When Na2Tl4Sr9O12 (space group C2/m) is calculated with r²SCAN+rVV10, the E_f is -2.3 eV per atom.

We ran r2SCAN on Zn₂SCl₂ (space group I-4m2) and found that its E_f is -1.2 eV per atom.

We ran PBEsol on Ba₂Sc₂O₅ (space group P4/mmm) and found that its E_f is -3.2 eV per atom.

When Co₃Ga₄ (space group Amm2) (no spin) is calculated with r2SCAN, the E_f is -0.1 eV per atom.

We ran r2SCAN on MoO₃ (space group Fdd2) and found that its E_f is -2.0 eV per atom. Measurements on MoO3 (Pnma) find a formation enthalpy of -745.3 kJ/mol (298 K, Kubaschewski thermochemical tables).

When Li₅Mg₂N₃ (space group R3m) is calculated with r2SCAN, the E_f is -0.5 eV per atom.

When Zn₂ZrTiN₄ (space group Pc) is calculated with HSEsol, the E_f is -1.1 eV per atom.

When CaTiO₃ (space group R-3) is calculated with r2SCAN, the E_f is -3.4 eV per atom. In the lab, CaTiO3 (Pnma) shows a formation enthalpy of -1658.5 kJ/mol (298 K).

We ran r2SCAN on HfGa₂Al (space group I-4m2) and found that its E_f is -0.4 eV per atom.

When Mg15GaTe16 (space group C2/m) is calculated with r2SCAN, the E_f is -1.0 eV per atom.

When TlAl₇Cr₈Sb₈O₄₈ (space group Cmm2) is calculated with r2SCAN, the E_f is -2.1 eV per atom.

We ran r2SCAN on LuV₁₇B₃₆ (space group P6/mmm) and found that its E_f is -0.8 eV per atom.

We ran r2SCAN on Sr3BeO4 (space group R-3c) and found that its E_f is -3.0 eV per atom.

When Mg₃WO₆ (space group Ia-3) is calculated with r2SCAN, the E_f is -2.8 eV per atom.

We ran r²SCAN+rVV10 on In₃OTe (space group Pm-3m) and found that its E_f is -0.4 eV per atom.

When Lu₆WO₁₂ (space group R-3) is calculated with HSE06, the E_f is -3.4 eV per atom.